Calculated properties

SevenNet-l3i5+D3(BJ) (machine-learned potential) predicts that Sr2HgO3 [I4/mmm] (remark: without LO-TO splitting) has a highest optical phonon frequency at Γ of 419 1/cm.
MACE-MPA-0 (machine-learned potential) gives RbTlO [R3m] a lowest ω_opt(Γ) (< 0 if imaginary) of 56.73 1/cm.
WC gives AgCd2BO4 [I-42m] (remark: without LO-TO splitting) a highest optical phonon frequency at Γ of 848 1/cm.
DFT-PBEsol predicts that CoPdZn2N [P4/mmm] has a lowest ω_opt(Γ) (< 0 if imaginary) of 70.30 1/cm.
DFT-PBEsol predicts that NaCaAsO4 [I-4] has a V/N of 18 A^3/atom. Measurements on NaCaAsO4 (Pnma) find a volume of 14.32 Å³/atom (173 K, diffraction).
DFT-PBEsol gives anatase TiO2 (remark: doubtful: two programs disagree under PBEsol) a 300 K lattice thermal conductivity (LTC) transverse to the c axis of 10.94 W/(m K) and a mean κ_lat of the monoisotopic crystal at T = 300 K of 9.485 W/(m K). Measurements on TiO2 (I41/amd) find a thermal conductivity of 13.9 W/(m K) (film, 345 nm, in the basal plane, 295 K, beam-offset time-domain thermoreflectance).
DFT-PBEsol gives Mn2Ru4Al3In3 [I4/mmm] (fixed Mn2Fe4Al3In3 cell) (remark: doubtful: two programs disagree under PBEsol) a total magnetic moment per atom of 0.4 μB/atom.
r2SCAN+D3(BJ) gives ZrPt3S4Se4 [P3m1] a V/N of 21 A^3/atom.
DFT-r2SCAN predicts that Be2Zn4S2TeSe3 [C2] has a static dielectric constant of 9.
DFT (LDA) predicts that MnAl [Pm-3m] (ε_biax = -0.8% in the (110) plane) (remark: without LO-TO splitting) has a highest optical phonon frequency at Γ of 370 1/cm.
DFT (LDA) gives chalcopyrite CuGaSe2 [I-42d] a V/N of 21 A^3/atom. Experiment gives CuGaSe2 (I-42d) a volume of 21.76 Å³/atom (293 K, diffraction).
DFT-HSE06 gives Cs2HSeI [P21/m] a calculated direct band gap of 4.062 eV.
PET-MAD-S 1.6 (machine-learned potential) gives HfZrGe2O8 [I-4m2] (ε_biax = -0.8% in the (100) plane) a lattice thermal conductivity at 300 K, averaged over x, y and z of 13.12 W/(m K), a 300 K lattice thermal conductivity (LTC) transverse to the c axis of 12.15 W/(m K), a lattice thermal conductivity in the c direction at 300 K of 15.06 W/(m K) and a mean κ_lat of the monoisotopic crystal at T = 300 K of 13.26 W/(m K).
DFT-PBEsol predicts that TaNb3V4Al4 [Pmm2] (remark: without LO-TO splitting) has a highest optical phonon frequency at Γ of 513 1/cm.
MACE-MPA-0 (machine-learned potential) predicts that Mn2GaSi [Immm] has a V/N of 13 A^3/atom.
vdW-DF2 gives L10 VPt (ε_biax = +3% in the (100) plane) a density of states within about 0.2 eV of the Fermi energy of 1.016 states/eV per atom, a mean magnitude of the group velocity on the Fermi surface of 3.538 10⁵ m/s, a total energy per atom referenced to zero strain of 34.58 meV/atom and an average in-plane stress (tensile positive) of 11.28 GPa.
LAK gives Mo4Ir3Pt [Fmm2] a calculated bandgap of 0.0 eV.
DFT-PBEsol predicts that Ag4Co [I4/m] has a total magnetic moment per atom of 0.3 μB/atom.
mTASK predicts that Na2ThAs2 [P-3m1] (ε_biax = +1.2% in the (11-20) plane) has a calculated direct band gap of 2.596 eV.
DFT-r2SCAN gives Sn4Ge7Si [P3m1] (-1% biaxial strain in the (0001) plane) a V/N of 26 A^3/atom.
DFT-r2SCAN predicts that PbCdSn2Se4 [Pmmm] has a V/N of 27 A^3/atom.
DFT-r2SCAN gives V6PtSi [Pm-3] a Hill-averaged shear modulus GH of 110.8 GPa, a Hill Young's modulus EH of 285.1 GPa, an elastic modulus C11 of 394.2 GPa, an elastic modulus C12 of 136.9 GPa, an elastic modulus C44 of 100.2 GPa and an isotropic Poisson ratio (VRH) of 0.287.
PET-MAD-S 1.6 (machine-learned potential) predicts that YScNb2Ge2 [P4mm] has a ΔEf of -0.7 eV atom⁻¹.
DFT-PBEsol predicts that Rb4STe [R-3m] has a compression modulus of 15 GPa.
HISS+SOC predicts that TaPd2Al [P4/mmm] (ε_biax = +2% in the (001) plane) has a calculated bandgap of 0.0 eV.
DD-RSH-CAM predicts that NaCa2CsCl6 [R3] (fixed NaSr2CsCl6 cell) has a calculated direct band gap of 8.613 eV.
HSEsol predicts that ZnHgTi2O6 [R3] (uniaxial [0001] strain of +2.4%) has a calculated direct band gap of 3.874 eV.
DFT-PBEsol predicts that Co3Ag2Al [C2/m] has a total magnetic moment per atom of 0.8 μB/atom.
DFT-HSE06 gives ZrTiZn4 [Pmmm] a ΔEf of -0.2 eV atom⁻¹.
DFT-HSE06 gives RbSrMg4 [F-43m] (fixed BaSrMg4 cell) (remark: doubtful) a density of states within about 0.2 eV of the Fermi energy of 0.722 states/eV per atom.
HISS predicts that Cu2ZnGeTe4 [I-42m] (+1.5% uniaxial strain along [100]) has a V/N of 27 A^3/atom.
r2SCAN0+SOC predicts that Ba3BSbO3 [P63/mmc] (fixed Sr3BSbO3 cell) has a calculated direct band gap of 3.035 eV.